Computed values

According to HSE06, Cs2Na3LiAsP [Pm] has a volume of 31.4 Å³ per atom.
At the r2SCAN level, ScPdGe [P-62m] shows a volume of 17.1 Å³ per atom.
According to r²SCAN+SOC, CaScPt2 [Amm2] has a volume of 20.5 Å³ per atom.
At the r2SCAN level, NbTiSi4 [Amm2] shows a volume of 14.5 Å³ per atom.
According to PBEsol, TaRhAu2 [P4/mmm] has a volume of 16.1 Å³ per atom.
According to r²SCAN+rVV10+SOC, ordered InSe0.25S0.75 [Cm] has a volume of 27.3 Å³ per atom.
At the HISS level, B3 zinc(II) oxide shows a volume of 11.7 Å³ per atom. Experimentally, ZnO (P63mc) has a volume of 11.90 Å³/atom (298 K, diffraction).
At the PBEsol level, ZrRh2Pd [P4/mmm] shows a volume of 15.1 Å³ per atom.
At the PBEsol0 level, CuInAl3GaO8 [R3m] shows a volume of 9.9 Å³ per atom.
At the HSE12 level, BaCaGe2O6 [Fm-3m] shows a volume of 11.1 Å³ per atom.
According to MACE-MPA-0 (machine-learned potential), NiAs-type titanium(II) sulfide has a volume of 14.8 Å³ per atom. Measurements on it find a volume of 15.18 Å³/atom (diffraction).
At the r2SCAN level, Mg6GaSn [Amm2] shows a volume of 21.6 Å³ per atom.